Calculated properties

PET-OMat-S+D3(BJ) (machine-learned potential) gives CdCu2GeS4 (I-42m, tetragonal) a volume per atom of 19.5 Å³/atom. Measurements on CdCu2GeS4 (Pmn21) find a volume of 19.85 Å³/atom (diffraction).
rSCAN gives C9Ca9Se2Te (P-62m, hexagonal) a volume per atom of 19.5 Å³/atom.
HSE06 predicts that Cs2MgSi (Cmcm, orthorhombic) has a volume per atom of 42.5 Å³/atom.
r2SCAN predicts that GaHfNi2SbZr (Fdd2, orthorhombic) has a volume per atom of 17.8 Å³/atom.
HSEsol predicts that O6Os2Sr (P-31m, trigonal) has a volume per atom of 13.7 Å³/atom.
HSE06 gives AgBr6Cs2Cu (I4/mmm, tetragonal) a volume per atom of 34.1 Å³/atom.
LDA predicts that SbTeBr (P3m1) has a volume per atom of 31.3 Å³/atom.
PET-OMAD-S (machine-learned potential) predicts that RhSnSr (P4/nmm, tetragonal) has a volume per atom of 25.1 Å³/atom.